CoNiInSb in Pmma, -3% biaxial strain in the (100) plane | MACE-MPA-0 (machine-learned potential) | atomic volume: 17.1 Å^3/atom
Au-Cu-Sn compound Au₂CuSn in Fm3̄m, at 4 GPa | DFT-PBEsol | density of states within about 0.2 eV of the Fermi energy: 0.261 states/eV per atom | Fermi velocity averaged over the Fermi surface: 9.657 10⁵ m/s
magnesium cobalt gold boride (MgCoAu₂B) in P4/mmm | DFT-HSE06 | total magnetic moment per atom: 0.40 μB/atom
manganese platinum oxide (MnPtO₄) in C2/m | PBE0 | calculated band gap: 2.93 eV
wolframite-type MgWO4 in P2/c, -1% uniaxial strain along [010] | DFT-PBEsol | atomic volume: 10.9 Å^3/atom; vs experimental value: unstrained MgWO4 (P2/c): volume = 11.00 Å³/atom (diffraction)
Ta₄ReWMnV in Pmm2 | PET-OMat-S (machine-learned potential) | minimum optical phonon frequency ω_min at the Γ point (imaginary modes negative): 58.29 cm^-1
SnSi2 in P3m1 | HSEsol | calculated lowest direct band-gap energy E_dir: 0.192 eV
rubidium vanadium nitride (RbVN₂) in Fd3̄m | DFT-r2SCAN | atomic volume: 17.6 Å^3/atom
Cr-Ir compound Cr₂Ir in Cmcm, +3% biaxial strain in the (001) plane, other dimensions held | mBEEF (remark: doubtful: the average over energy may be far from the value at the Fermi level itself, and can even change the other way) | density of states within about 0.2 eV of the Fermi energy: 1.056 states/eV per atom
SnSiC₄N₈ in P4̄3m | DFT-r2SCAN | cell length a: 6.968 angstrom | ρ: 1.506 g/cm3 | ⟨dNN⟩: 1.291 angstrom
IBrCl2 in P-1 | HSE06+D3(BJ) | atomic volume: 31.1 Å^3/atom
C₂N₂Se in Cmce | r²SCAN+D4 | directionally averaged hole effective mass (harmonic mean): 1.717 mₑ